Simulation summary

1. La2Pd4Sb3As (P-4m2), neutral Pd vacancy (site 2 of 3), 30-atom cell, from the pure elements: MACE-MPA-0 (machine-learned potential) formation energy 1.1 eV
2. Sc3In3Ga2N8 (Cm), neutral indium antisite on the gallium site (InGa) (6-fold site), 48-atom cell, from the pure elements: DFT-HSE06 (remark: doubtful: it includes the strain energy of another functional's geometry) formation energy 0.5 eV
3. Fe3GaSn2 (P6/mmm), neutral iron vacancy defect (VFe), 36-atom cell, from the pure elements: DFT-r2SCAN formation energy 1.2 eV
4. GdNbO4 (C2/c): PBEsol+U largest on-site spin moment 6.847 μ_B
5. SrPd2P4, (100) film, about 10 Å thick (on the ordered crystal's own axes), with Sb for the outermost P: DFT-HSE06 (remark: doubtful) near-Fermi-level density of states (DOS, window half-width ≈ 0.2 eV) 0.105 states/eV per atom
6. PtAg3(311) surface (Pm-3m), 4.8 Å film: optB88-vdW (remark: doubtful) work function φ 4.6 eV
7. PdAl2 (Fm-3m), Co substituting for Pd, 1 in 8: DFT-r2SCAN near-Fermi-level density of states (DOS, window half-width ≈ 0.4 eV) 0.406 states/eV per atom
8. KOsOBr4 (C2/m), nanosheet, 1 layer: HSE06+D3(BJ) spin polarisation of the electronic states near the Fermi level -35.27 %
9. Cr6PdRh (Pm-3): MS1 near-Fermi-level density of states (DOS, window half-width ≈ 0.4 eV) 1.247 states/eV per atom, mixing enthalpy with respect to Pm-3n Cr3Rh and Pm-3n Cr3Pd -2.747 meV/atom
10. BaAg2GeS4(001) surface (I222), 11.9 Å film: PBEsol+D3(BJ) calculated bandgap 1.2 eV [measured: bulk BaAg2GeS4 (I-42m): band gap 2.02 eV (powder, UV-Vis-NIR diffuse reflectance)]
11. Sc2Si2O7 (P21/c): DFT-r2SCAN a-axis lattice constant 4.686 Å, lattice constant b 10.20 Å, unit-cell parameter c 5.303 Å, mass density 3.403 g/cm^3, average nearest-neighbor distance 1.708 Å, β (conventional cell) 96.71 degrees [measured: Sc2Si2O7 (thortveitite, C2/m): density 3.3 g/cm³]
12. Ti2RhC (R-3m): DFT-PBEsol formation energy -0.8 eV/atom